Calculations on Ag2CdSnS2Se2 (No. 42) with BEEF-vdW yield a calculated band gap Eg of 0.00 eV.
With DFT-LDA, we obtain for magnesium titanate (No. 63) (at the lattice parameters of MgSiO3) a calculated band gap Eg of 1.37 eV. Experiment gives unstrained MgTiO3 (R-3) a band gap of 3.7 eV (298 K).
Calculations on LaLuTa2O8 (No. 5) with HSEsol yield a calculated band gap Eg of 5.56 eV.
With hybrid DFT (HSE06), we obtain for MgMo2O4 (No. 227) (P = 6 GPa) a calculated band gap Eg of 0.00 eV.
With hybrid DFT (HSE06), we obtain for Y3GaO6 (No. 36) (P = 12 GPa) a calculated band gap Eg of 5.71 eV. When Y3GaO6 (Cmc21) at ambient pressure is measured, the band gap is 5.49 eV (powder, UV-visible absorption).
Calculations on KNaLiP (No. 160) with HSEsol yield a calculated band gap Eg of 0.68 eV.
Calculations on V3S2 (I4/mmm) (at 6 GPa) with DFT-LDA yield a calculated band gap Eg of 0.00 eV.
Calculations on Pt2CuAl (P4mm) with HSE03 yield a calculated band gap Eg of 0.00 eV.